Simulation summary

| crystal | space group | case | method | remark | highest optical phonon frequency at Γ [cm^-1] | observed |
|---|---|---|---|---|---|---|
| Cs2SrI3Cl | No. 71 | - | r2SCAN meta-GGA | without LO-TO splitting | 244 | - |
| CaF2-type CoSi2 | - | - | DFT-LDA | without LO-TO splitting | 348 | - |
| Pt7Ni | No. 225 | +2% biaxial strain in the (001) plane, other dimensions held | GGA-PBEsol | without LO-TO splitting | 193 | - |
| 2H delafossite CuAlO2 | - | -0.8% biaxial strain in the (10-10) plane | HSE06 hybrid DFT | without LO-TO splitting | 882 | unstrained CuAlO2 (delafossite 3R, R-3m): highest zone-centre phonon = 773 cm⁻¹ (powder, 300 K, Raman spectroscopy) |
| Ba4HfGe3O12 | No. 123 | - | GGA-PBEsol | without LO-TO splitting | 766 | - |
| AgCuGa2 | No. 119 | - | PET-OMat-S (machine-learned potential) | without LO-TO splitting | 170 | - |
| Ruddlesden–Popper Cs2PbCl2I2 | - | - | r2SCAN meta-GGA | without LO-TO splitting | 125 | - |
| W3VSe4Te4 | No. 25 | - | r2SCAN+rVV10 | without LO-TO splitting | 316 | - |
| Be5Pt | No. 216 | +1.12% shear strain between [001] and [110] | GGA-PBEsol | without LO-TO splitting | 888 | - |
| NiIn2 | Fm-3m | -1% biaxial strain in the (001) plane | r2SCAN meta-GGA | without LO-TO splitting | 185 | - |
| wurtzite BeO | - | - | r2SCAN meta-GGA | without LO-TO splitting | 897 | highest zone-centre phonon = 1097 cm⁻¹ (bromellite, Raman) |
| HfNbZn6 | No. 123 | - | PET-OMat-S (machine-learned potential) | without LO-TO splitting | 217 | - |
| Y2NiAg | No. 38 | - | GGA-PBEsol | without LO-TO splitting | 188 | - |
| NiAu4Ag | No. 123 | +3% shear strain between [100] and [001] | EAM (force field) | without LO-TO splitting | 194 | - |
| Y2Ni2Te | P-6m2 | -2% biaxial strain in the (0001) plane | GGA-PBEsol | without LO-TO splitting | 293 | - |
| AgCuSb | No. 216 | -3% biaxial strain in the (001) plane | r2SCAN meta-GGA | without LO-TO splitting | 188 | - |
| AgF | No. 194 | -1.2% biaxial strain in the (0001) plane | r2SCAN meta-GGA | without LO-TO splitting | 347 | - |
| KLiWO4 | I-4 | - | PET-OMat-S (machine-learned potential) | without LO-TO splitting | 894 | - |
| ZnN6 | No. 14 | -0.75% uniaxial strain along [010] | r2SCAN+D3(BJ) | without LO-TO splitting | 2284 | - |
| NiF3 | No. 167 | on the lattice of PdF3 | r2SCAN meta-GGA | without LO-TO splitting | 454 | - |
| CoNi4Al5 | No. 123 | - | PET-OMat-S (machine-learned potential) | without LO-TO splitting | 358 | - |
| SnGe3SeTe3 | No. 6 | -0.5% biaxial strain in the (001) plane | rVV10 | without LO-TO splitting | 193 | - |
| Bi4As2Se3O | No. 8 | - | r2SCAN meta-GGA | without LO-TO splitting | 517 | - |
| KMg2Cd2P3 | No. 166 | on the lattice of KMg2Cd2As3 | r2SCAN meta-GGA | without LO-TO splitting | 372 | - |
| CoTe | P63/mmc | - | r2SCAN meta-GGA | without LO-TO splitting | 226 | - |
| ZrPd2O6 | No. 162 | -1% uniaxial strain along [1-100] | GGA-PBEsol | without LO-TO splitting | 720 | - |
| moganite (SiO2) | No. 15 | +1.5% biaxial strain in the (010) plane | r2SCAN+D3(BJ)-ATM | without LO-TO splitting | 1203 | unstrained SiO2 (rutile (stishovite), P42/mnm): highest zone-centre phonon = 967 cm⁻¹ (Raman scattering) |
| HfCu4Al | No. 216 | - | HISS+SOC | without LO-TO splitting | 339 | - |
| WPt | Amm2 | - | HSE06 hybrid DFT | without LO-TO splitting | 197 | - |
| TiMoS2Te2 | No. 187 | - | rVV10 | without LO-TO splitting | 344 | - |
| MgAg2Al2 | No. 12 | +2.4% biaxial strain in the (001) plane | GGA-PBEsol | without LO-TO splitting | 311 | - |
| Cd5S2Se3 | R3m | -1% biaxial strain in the (0001) plane | PET-OMat-S (machine-learned potential) | without LO-TO splitting | 276 | - |